Computed values

formula	symmetry	system	measured	method	calculated band gap [eV]
tetragonal BeHgTe2	I-42d, tetragonal	-	-	HSE06	1.91
rhombohedral B3O3N	R32, rhombohedral	-	-	HSE06	5.94
ilmenite NaSbO3	-	-	band gap = 3.6 eV (ilmenite)	DD-RSH-CAM with spin-orbit coupling	6.81
monoclinic Sn2InCuSiN4	P21/c, monoclinic	-	-	r2SCAN+rVV10	1.04
tetragonal AuBS2	I-42d, tetragonal	-	-	r2SCAN	1.78
orthorhombic GaKTe2	Fdd2, orthorhombic	-	-	r2SCANh	2.45
orthorhombic In	Cmcm, orthorhombic	no spin	In (I4/mmm): band gap = 0 eV (a metal, no gap)	r2SCAN	0.00
Cs3Fe2Br9	R-3c	-	-	r2SCAN	1.47
CaBi2O6	P-31m	-	-	HSE06	2.62
tetragonal Ga4Fe2Mg3Te12	I-42m, tetragonal	-	-	HSE06	1.16
orthorhombic Mn2Na2GeTe5	Pnma, orthorhombic	-	-	r2SCAN	0.71
monoclinic Al3GaO6	Cm, monoclinic	-	Al3GaO6 (alloy, R-3c): band gap = 7.88 eV (film, XPS energy-loss onset)	r2SCAN	4.58